Simulation summary

compound, space group, case, theory, remark, result, lab value
C2H6Zn, "P2_1/c, no. 14", in the unit cell of C2H6Hg, HSE06+D3(BJ), -, theoretical band-gap energy 5.37 eV, -
V2MoO8, "P1, no. 1", P1-ordered, GGA-PBEsol, -, ΔEf -2.20 eV atom⁻¹, -
CaAg4P2, "R-3m, no. 166", -, HSE, -, theoretical band-gap energy 0.00 eV, -
IrNi3Si2, "P-6m2, no. 187", -, optB88-vdW, -, theoretical band-gap energy 0.00 eV, -
HfRh4Ag2Si, "P4/mmm, no. 123", in the unit cell of HfRh4Zn2Si, MACE-MPA-0 (machine-learned potential), -, bulk modulus 284 GPa, -
Fe3S4, "C2/m, no. 12", in the unit cell of Fe3Se4, r2SCAN+rVV10, -, magnetization M 0.93 μB/atom, "Fe3S4 (Fd-3m): net moment = 0.534 μB/atom (at 5 K, from the saturation magnetisation, on a powder of microcrystals)"
MgCd5Se3Te3, "Pm, no. 6", -, r²SCAN, -, electron band mass 0.12 m_0, -
Na3CrO4, "I-42m, no. 121", -, HSE, -, magnetization M 0.12 μB/atom, -
MgTl2SiTeSe3, Cm, -, r²SCAN, -, photon energy at which the absorption coefficient reaches 10 μm⁻¹ 2.566 eV; reflectance (589 nm) 28.02 %; optical constant n at 589 nm 3.229; extinction coefficient κ (λ = 589 nm) 0.245; optical constant n at 193 nm 1.719; extinction coefficient κ (λ = 193 nm) 2.047, -
CaPt6B2, "P6/mmm, no. 191", at 1.5 gigapascals, HSE, -, theoretical band-gap energy 0.00 eV, -
KCuBi2O2Se2, "P-4m2, no. 115", -, TASK, doubtful, direction-averaged hole mass mh (harmonic mean) 1.443 m_0, -
NbS3-I, -, shear strain of +1.5% between the [100] and [010] directions, MVS, -, theoretical band-gap energy 0.55 eV, unstrained NbS3 (P-1): band gap = 1.0 eV (photoconduction edge)
ordered In0.75Ga0.25Lu, "P4/mmm, no. 123", -, PET-OMAD-S (machine-learned potential), -, single-crystal elastic constant C44 46.37 GPa; Poisson's ratio νH in the Hill approximation 0.297; longitudinal wave velocity of the polycrystalline aggregate 3.301 km/s; shear sound speed (polycrystalline) 1.773 km/s; ΘD (elastic) 206.6 K, -
Co4AgAl5, "P4/mmm, no. 123", -, GGA-PBEsol, doubtful, D(E) averaged from about 0.2 eV below to about 0.2 eV above EF 0.508 states/eV per atom, -
ZnMoSe4, "P2/c, no. 13", -, AM05, -, cell volume per atom 22.3 Å3/atom, -
Cu2Au3Sb, "Cmmm, no. 65", -, GGA-PBEsol, -, ΘD (elastic) 126.2 K, -